Simulation summary

orthorhombic Ga6 La3 Sc1 Ti5 (F222, #22) by PBEsol -> crystal density 5.899 g/cm³, average nearest-neighbour interatomic distance 2.743 Å, unit cell dimension a 5.906 Å, unit-cell parameter b 12.09 Å, c lattice constant 17.66 Å, mean Ti-site bond distance (CN = 8) 2.822 Å
tetragonal As1 Li1 O2 (P4/nmm, #129) by HSE06+D3 -> crystal density 4.296 g/cm³, average nearest-neighbour interatomic distance 1.884 Å, unit cell dimension a 3.140 Å, c lattice constant 8.926 Å, mean distance between the As site and its first-shell neighbors 1.732 Å
tetragonal Au1 Li1 Pd6 (P4/mmm, #123) by r²SCAN -> crystal density 11.74 g/cm³, average nearest-neighbour interatomic distance 2.723 Å, unit cell dimension a 3.911 Å, c lattice constant 7.791 Å, mean Li-site bond distance (CN = 12) 2.728 Å
orthorhombic Ge3 Mn2 Pt1 Sc3 (Amm2, #38), magnetic moments reversed on every other (010) plane by r²SCAN -> crystal density 7.026 g/cm³, average nearest-neighbour interatomic distance 2.654 Å
rhombohedral F6 Fe1 Na1 (R-3, #148) by PBEsol -> crystal density 3.277 g/cm³, average nearest-neighbour interatomic distance 1.873 Å, unit cell dimension a 7.176 Å, c lattice constant 6.573 Å, mean Na-site bond distance (CN = 12) 2.702 Å
VMoF6 (P4/mmm), P4/mmm order with 67% unlike pairs by PBEsol -> crystal density 3.467 g/cm³, average nearest-neighbour interatomic distance 1.976 Å
trigonal Ni3 Sn4 (P-3m1, #164) by r²SCAN -> crystal density 8.165 g/cm³, average nearest-neighbour interatomic distance 2.570 Å, unit cell dimension a 3.783 Å, c lattice constant 10.68 Å, mean Ni-site bond distance (CN = 6) 2.581 Å; vs experiment: Ni3 Sn4 (C2/m): density = 8.64 g/cm³
Pb3Sb2O8 (C2/m) by r2SCAN+rVV10 -> crystal density 7.944 g/cm³, average nearest-neighbour interatomic distance 2.028 Å, unit cell dimension a 10.99 Å, unit-cell parameter b 6.461 Å, c lattice constant 7.977 Å, β angle of the conventional unit cell 132.9 °; vs experiment: Pb3Sb2O8 (monimolite, Fd-3m): density = 6.58 g/cm³ (293 K)
monoclinic Se4 Sn1 Ti1 (C2/m, #12) by r2SCAN+rVV10 -> crystal density 5.458 g/cm³, average nearest-neighbour interatomic distance 2.605 Å, unit cell dimension a 13.71 Å, unit-cell parameter b 3.687 Å, c lattice constant 6.555 Å, β angle of the conventional unit cell 117.7 °
monoclinic Ag1 Hg1 In1 Te3 (Cc, #9) by r²SCAN -> crystal density 6.449 g/cm³, average nearest-neighbour interatomic distance 2.788 Å, unit cell dimension a 7.953 Å, unit-cell parameter b 13.86 Å, c lattice constant 7.972 Å, β angle of the conventional unit cell 109.1 °
rhombohedral B1 N4 Sb1 Si1 (R3, #146) by HSE06 -> crystal density 3.546 g/cm³, average nearest-neighbour interatomic distance 1.552 Å, unit cell dimension a 4.839 Å, c lattice constant 15.01 Å, mean Sb-site bond distance (CN = 4) 1.955 Å
monoclinic Co1 Pd2 Sn4 (C2/m, #12) by r²SCAN -> crystal density 8.845 g/cm³, average nearest-neighbour interatomic distance 2.604 Å, unit cell dimension a 13.18 Å, unit-cell parameter b 3.679 Å, c lattice constant 6.532 Å, β angle of the conventional unit cell 117.7 °
tetragonal Hf1 O8 Si2 Zr1 (P422, #89) by r²SCAN -> crystal density 6.514 g/cm³, average nearest-neighbour interatomic distance 1.751 Å, unit cell dimension a 5.070 Å, c lattice constant 4.501 Å, mean Si-site bond distance (CN = 4) 1.661 Å
RuZr2N (Immm) by r²SCAN -> crystal density 7.574 g/cm³, average nearest-neighbour interatomic distance 2.111 Å, unit cell dimension a 3.224 Å, unit-cell parameter b 4.045 Å, c lattice constant 10.01 Å, mean Ru-site bond distance (CN = 2) 2.022 Å
AgPd4NiSn2 (Amm2) by PBEsol -> crystal density 11.09 g/cm³, average nearest-neighbour interatomic distance 2.741 Å, unit cell dimension a 4.553 Å, unit-cell parameter b 5.674 Å, c lattice constant 9.618 Å, mean Ag-site bond distance (CN = 12) 2.809 Å
tetragonal Ba1 Fe2 Lu1 O5 (P4/mmm, #123) by PBEsol -> crystal density 7.889 g/cm³, average nearest-neighbour interatomic distance 2.074 Å, unit cell dimension a 3.835 Å, c lattice constant 7.212 Å, mean Lu-site bond distance (CN = 8) 2.364 Å
tetragonal Al1 Ru6 Si1 (P4/mmm, #123) by r²SCAN -> crystal density 10.18 g/cm³, average nearest-neighbour interatomic distance 2.643 Å, unit cell dimension a 3.816 Å, c lattice constant 7.411 Å, mean Ru-site bond distance (CN = 12) 2.673 Å
tetragonal Ba1 H1 Lu1 Te2 (P4/mmm, #123) by HSE06 -> crystal density 6.285 g/cm³, average nearest-neighbour interatomic distance 2.774 Å, unit cell dimension a 5.904 Å, c lattice constant 4.310 Å, mean H-site bond distance (CN = 2) 2.155 Å
hexagonal Bi1 N2 Sc3 (P6_3/mmc, #194) by r²SCAN -> crystal density 6.621 g/cm³, average nearest-neighbour interatomic distance 2.378 Å, unit cell dimension a 3.329 Å, c lattice constant 19.44 Å, mean Bi-site bond distance (CN = 12) 3.220 Å
triclinic C6H8F4Hg2N2 (P-1, #2) by r2SCAN+D3(BJ) -> crystal density 4.494 g/cm³, average nearest-neighbour interatomic distance 1.429 Å, unit cell dimension a 3.616 Å, unit-cell parameter b 7.190 Å, c lattice constant 8.509 Å, mean distance between the F site and its first-shell neighbors 2.172 Å
trigonal Ir1 Ni2 Ru7 (P3m1, #156) by r²SCAN -> crystal density 12.92 g/cm³, average nearest-neighbour interatomic distance 2.586 Å, unit cell dimension a 2.687 Å, c lattice constant 20.91 Å, mean Ir-site bond distance (CN = 12) 2.687 Å
rhombohedral Ag9 Al5 Zn1 (R3, #146) by r²SCAN -> crystal density 7.260 g/cm³, average nearest-neighbour interatomic distance 2.641 Å, unit cell dimension a 7.603 Å, c lattice constant 16.05 Å, mean Zn-site bond distance (CN = 11) 2.782 Å
cubic Eu1 Ru4 Sb12 (Im-3, #204) by PBEsol -> crystal density 8.413 g/cm³, average nearest-neighbour interatomic distance 2.659 Å, unit cell dimension a 9.269 Å, mean Eu-site bond distance (CN = 12) 3.486 Å; vs experiment: a = 9.282 Å (X-ray diffraction)
InB3AsPSb2 (I212121) by r²SCAN -> crystal density 5.523 g/cm³, average nearest-neighbour interatomic distance 2.216 Å, unit cell dimension a 5.234 Å, unit-cell parameter b 5.234 Å, c lattice constant 21.80 Å, mean B-site bond distance (CN = 4) 2.230 Å
Ni4PtAl3 (P4/mmm) by r²SCAN -> crystal density 8.842 g/cm³, average nearest-neighbour interatomic distance 2.477 Å, unit cell dimension a 3.834 Å, c lattice constant 6.525 Å, mean Pt-site bond distance (CN = 12) 2.640 Å
rhombohedral C3 Pb7 Si4 (R3m, #160) by r²SCAN -> crystal density 7.694 g/cm³, average nearest-neighbour interatomic distance 2.358 Å, unit cell dimension a 3.709 Å, c lattice constant 86.88 Å, mean distance between the Pb site and its first-shell neighbors 2.896 Å
cubic Co1 Pt3 (Pm-3m, #221), uniaxial [001] strain of +0.5% by PBEsol -> crystal density 19.04 g/cm³, average nearest-neighbour interatomic distance 2.702 Å, shortest center-to-vertex distance in the Co coordination polyhedron 2.702 Å, maximum first-shell Co–neighbour separation r_max 2.711 Å, average lateral strain -0.173 %
Ag10Au2In3Ga (Pmmm) by r²SCAN -> crystal density 10.85 g/cm³, average nearest-neighbour interatomic distance 2.908 Å, unit cell dimension a 5.848 Å, unit-cell parameter b 5.857 Å, c lattice constant 8.432 Å, mean Ga-site bond distance (CN = 12) 2.919 Å
orthorhombic O8 V1 W3 (Pmmm, #47) by r²SCAN -> crystal density 9.314 g/cm³, average nearest-neighbour interatomic distance 1.958 Å, unit cell dimension a 5.495 Å, unit-cell parameter b 6.856 Å, c lattice constant 6.914 Å
Ru3Ga2B2 (Cmmm) by r²SCAN -> crystal density 9.744 g/cm³, average nearest-neighbour interatomic distance 2.253 Å, unit cell dimension a 3.041 Å, unit-cell parameter b 17.85 Å, c lattice constant 2.915 Å, mean Ga-site bond distance (CN = 14) 2.740 Å
Fr2Ni2Br3Cl3 (R-3m) by r²SCAN -> crystal density 5.549 g/cm³, average nearest-neighbour interatomic distance 2.773 Å, unit cell dimension a 7.275 Å, c lattice constant 17.81 Å, mean Ni-site bond distance (CN = 6) 2.573 Å
rhombohedral As1 O8 P1 Sr2 Zn1 (R3m, #160) by r²SCAN -> crystal density 4.816 g/cm³, average nearest-neighbour interatomic distance 1.756 Å, unit cell dimension a 5.432 Å, c lattice constant 19.21 Å, mean Zn-site bond distance (CN = 6) 2.387 Å